Tl2Cu2SiS4 (Ibam) by r2SCAN+rVV10 -> formation energy -0.55 eV atom⁻¹
Ga2 Lu1 Pd1 (#63) by phonons alone in PBEsol, at 300 K -> electronic mean free path ℓ at room temperature 8.0 nm
Li2ThSb2 (P-3m1), temperature: 600, carriers: holes, doping: 19 by strained cells' stresses (r2SCAN+rVV10) -> longitudinal elastic constant c_l (input to AMSET) 81 GPa
Na1 O3 Ti2 (#164) by r²SCAN -> theoretical density 4.45 g/cm3, energy above the lowest-energy combination of other phases 66 meV per atom, atomization energy per atom 5.83 eV atom⁻¹, Fermi-level density of states 0.12 per eV per atom
Be2 Cu1 Ru1 (#123) by r²SCAN -> theoretical density 7.52 g/cm3, energy above the lowest-energy combination of other phases 23 meV per atom, atomization energy per atom 4.75 eV atom⁻¹, Fermi-level density of states 0.29 per eV per atom
Ba2BiNbO6 (R-3) by an optimally tuned hybrid (PBE-based) -> SR exact-exchange weight from optimal tuning 20.4 %, Wannier function spread (tuning orbital) 1.42 Å²
As2 Mo6 S6 Tb1 (#148) by r²SCAN (remark: 4f levels left out) -> theoretical VBM–CBM gap 0.00 eV
Be1 Li6 O4 (#137), temperature: 300, bands: hse06, carriers: holes, doping: 19 by strained cells' stresses (r2SCAN) -> longitudinal elastic constant c_l (input to AMSET) 216 GPa
Ir1 Re3 Si4 (#146) by r²SCAN -> total magnetic moment per atom 0.00 μB per atom
Bi2 La1 Ni2 (#129) by r²SCAN -> total magnetic moment per atom 0.00 μB per atom
aragonite-type LaBO3 by r²SCAN -> atomic volume 12.4 Å^3/atom [lab value: volume = 12.52 Å³/atom (diffraction)]
F12 P2 Te3 Tl2 (#1) by r2SCAN+rVV10 -> theoretical density 4.95 g/cm3, energy above the lowest-energy combination of other phases 36 meV per atom, atomization energy per atom 3.85 eV atom⁻¹